formula & space group & system & measured & method & calculated bandgap [eV] \\
\hline
TeSe3 & R-3c & - & - & optB88-vdW & 0.0 \\
CuAlS$_2$ & P6$_3$/mmc, no. 194 & - & CuAlS2 (I-42d): band gap 3.4 eV & HSE06 hybrid DFT & 2.4 \\
Gd$_3$Pd$_2$Rh$_4$In$_3$ & Imm2, no. 44 & - & - & DFT (PBEsol) & 0.0 \\
CaLaNi$_2$As$_2$ & P-3m1, no. 164 & - & - & HSE06 hybrid DFT & 0.0 \\
SrCd$_2$P$_2$ & P-3m1, no. 164 & - & band gap 1.29 eV (a direct gap, at 298 K, by photoluminescence, on a powder) & r²SCAN-L & 1.1 \\
InGaPSb & Pmm2 & - & - & DFT-LDA & 0.0 \\
NaSr$_2$LaSe$_4$ & P2/m, no. 10 & (001) biaxial strain, ε = -0.5% & - & M06-SX & 2.5 \\
ordered PtCd$_{0.5}$Zn$_{0.5}$ & Pmmm, no. 47 & - & - & HSE06 hybrid DFT & 0.0 \\
I$_3$BrCl$_4$ & Pm, no. 6 & - & - & MVS & 1.5 \\
FeNi3Al4 & P4/mmm & -2.4% biaxial strain in the (100) plane & - & SCAN+rVV10 & 0.0 \\
Sn$_2$Pb$_3$Se$_6$ & C2, no. 5 & - & - & r2SCAN meta-GGA & 0.2 \\
Ga$_4$PN$_2$Sb & Pm, no. 6 & - & - & HSE06 hybrid DFT & 0.0 \\